crystal	space group	case	experiment	theory	remark	result
HfZr$_{2}$Ti$_{4}$N$_{7}$	No. 160	-	-	HSEsol	-	DOS within ~0.4 eV of E$_{F}$ 0.304 states/eV per atom
La3Ag3In	P-1	neutral B interstitial, 28-atom cell, from the pure elements	-	PBEsol	-	defect formation enthalpy ΔH$_{f}$ 0.66 eV
Cu3AsS4	P-43m	-	-	PBEsol	-	unit-cell parameter a 5.226 Å
MoN (molybdenum mononitride)	No. 194	-	-	SCAN	-	DOS within ~0.4 eV of E$_{F}$ 0.404 states/eV per atom
Sn$_{5}$Ge$_{7}$	No. 143	point defect P$_{Ge}$ (next to 1 Ge and 3 Sn), 1 in 21	-	HSE06	-	DOS within ~0.4 eV of E$_{F}$ 0.171 states/eV per atom
Cs$_{4}$TlCl$_{5}$	No. 79	neutral point defect Tl$_{i}$, 40-atom cell, from the pure elements	-	MS-PBEl	doubtful: it includes the strain energy of another functional's geometry	defect formation enthalpy ΔH$_{f}$ 1.81 eV
Y$_{3}$Pd$_{2}$Zn(10$\bar{1}$0) surface	No. 164	4.3 Å film	-	r2SCAN	-	DOS within ~0.2 eV of E$_{F}$ 0.807 states/eV per atom
CaF2-type nickel disilicide	-	-	-	r2SCAN	-	DOS within ~0.4 eV of E$_{F}$ 0.266 states/eV per atom
YNiCuZn	No. 160	neutral point defect Y$_{Cu}$, 32-atom cell	-	r2SCAN	-	mean radial displacement of the defect's first coordination shell (positive outward) 0.121 Å; maximum atomic displacement in the host lattice 0.377 Å
ZrPtPd$_{4}$	No. 216	-	-	HSE06	-	B$_{0}$ 192 GPa
Rb$_{2}$LaOsO$_{6}$(110) surface	No. 225	12.1 Å film	-	HSE12s	-	DOS within ~0.2 eV of E$_{F}$ 0.379 states/eV per atom
ZrGe$_{3}$	-	(001)-oriented film, about 10 Å thick, with Y for the outermost Zr	-	PBEsol	-	DOS within ~0.2 eV of E$_{F}$ 0.414 states/eV per atom
Cu4CaCdSi2Te8	Amm2	-	-	r2SCAN	-	formation enthalpy -0.35 eV per atom
MnAl3	P42/mnm	(100) surface, 9.3 Å film	-	PBEsol	-	E$_{surf}$ 1.87 J/m^2
HfSn$_{3}$S$_{5}$Se$_{3}$	No. 6	neutral point defect Va$_{Se}$ (next to 1 Hf and 2 Sn), 36-atom cell, from the pure elements	-	SOGGA11	doubtful: it includes the strain energy of another functional's geometry	defect formation enthalpy ΔH$_{f}$ 1.56 eV
K$_{2}$CaSn$_{2}$S$_{4}$(100) surface	No. 12	6.5 Å film	-	HISS	-	ionization potential 4.82 eV
Rb$_{2}$CdPb	No. 63	neutral point defect Va$_{Rb}$, 32-atom cell, from the pure elements	-	HSE06	doubtful: it includes the strain energy of another functional's geometry	defect formation enthalpy ΔH$_{f}$ 1.04 eV
In$_{7}$GaAs$_{4}$Sb$_{4}$	No. 6	point defect P$_{As}$ (site 4 of 4), 1 in 8	-	OFR2	doubtful: it includes the strain energy of another functional's geometry	substitution energy 0.05 eV
WV$_{2}$O$_{6}$	No. 136	-	-	LDA+U	-	net spin moment 0.45 μ_B/atom
TaW3Mo4	Immm	(010) surface, 11.2 Å film	-	r2SCAN	-	E$_{surf}$ 3.20 J/m^2
TiW$_{3}$(010) surface	No. 71	4.4 Å film	-	HSEsol	-	electron work function 4.78 eV
PtTe	No. 166	-	-	optB88-vdW	-	DOS within ~0.4 eV of E$_{F}$ 0.459 states/eV per atom
In5AlAs2Sb4	Pm	-	-	r2SCAN	-	calculated ε(lowest unoccupied) − ε(highest occupied) 0.094 eV
KN$_{2}$O$_{2}$SF$_{5}$	No. 11	point defect Se$_{S}$, 1 in 4	-	r2SCAN+D3(BJ)	-	unit-cell parameter a 5.160 Å; b-axis lattice constant 5.374 Å; average of the 6 shortest interatomic distances from the doping site 1.761 Å; relative change in volume per atom 1.799 %
elpasolite Cs$_{2}$NaErCl$_{6}$	-	point defect La$_{Er}$, 1 in 4	-	PBEsol+U	-	M$_{tot}$ per cell 9.057 μB; maximum atom-resolved spin moment 2.939 μB
Zn7S4Te3	R3m	Se substituting for Te (site 1 of 3), 1 in 9	-	optPBE-vdW	-	calculated widest gap in the density of states around E$_{F}$ 0.233 eV; calculated ε(lowest unoccupied) − ε(highest occupied) 0.233 eV
ε-titanium monoxide	-	point defect Fe$_{Ti}$ (6-fold site), 1 in 18	-	r2SCAN	-	unit-cell parameter a 4.982 Å; unit cell dimension c 2.869 Å; average of the 6 shortest interatomic distances from the doping site 2.136 Å; relative change in volume per atom 0.194 %
Ta$_{3}$W$_{2}$Ru	No. 123	-	-	PBEsol	-	min. optical phonon freq. at Γ (imag. as negative) 80.81 cm⁻¹
TaCo2Cu	Fm-3m	Mn substituting for Ta, 1 in 8	-	PBEsol	-	DOS within ~0.4 eV of E$_{F}$ 0.672 states/eV per atom; spin polarisation of the electronic states near the Fermi level 8.64 %; M$_{tot}$ per cell 3.221 μB; maximum atom-resolved spin moment 2.753 μB
MnI$_{4}$	No. 2	point defect Re$_{Mn}$, 1 in 6	-	rVV10	-	unit-cell parameter a 6.915 Å; b-axis lattice constant 7.484 Å; unit cell dimension c 7.494 Å; average of the 6 shortest interatomic distances from the doping site 2.746 Å; relative change in volume per atom 0.553 %
RuIr$_{4}$Co$_{3}$(110) surface	No. 123	3.7 Å film	-	PBEsol	-	E$_{surf}$ 3.26 J/m^2
WAlO$_{4}$	No. 47	-	WAlO4 (C2/m): volume = 9.78 Å³/atom (diffraction)	r2SCAN	-	volume per atom 10.2 Å^3/atom